First-principles data

crystal & symmetry & system & functional & remark & computed band gap Eg [eV] & observed \\
\hline
RbHgF3 & Pm-3m & - & HSE06@PBE & - & 2.45 & - \\
Ni₃S₂ (nickel subsulfide) & - & slab model of the (101̄1) surface, approximately 8 Å thick, with Cr on the outermost Ni sites & DFT (PBE) & - & 0.00 & - \\
(010)-oriented orthorhombic AlBN₂ surface & Pmc2₁ & slab thickness = 15.0 Å & DFT (PBEsol) & - & 2.03 & - \\
Cu2CoO3 & Pmmn & - & LDA+U & not the ground state; doubtful & 0.00 & Cu2CoO3 (Pmmn): band gap 1.34 eV (nanostructure, diffuse reflectance) \\
triclinic B₃InP₂As₂ & P1 & - & DFT (PBE) & - & 0.00 & - \\
tetragonal CuCl (copper(I) chloride) & P4₂/ncm & - & hybrid DFT (HSE06) & - & 3.69 & CuCl (F-43m): band gap 3.4 eV (direct) \\
orthorhombic ReMoS₂Te₂ & Imm2 & - & DFT (r2SCAN) & - & 0.00 & - \\
(110)-oriented zinc-blende gallium phosphide surface & F4̄3m & slab thickness = 11.5 Å & PBE+D3(BJ) & - & 1.16 & bulk GaP (F-43m): band gap 2.2 eV \\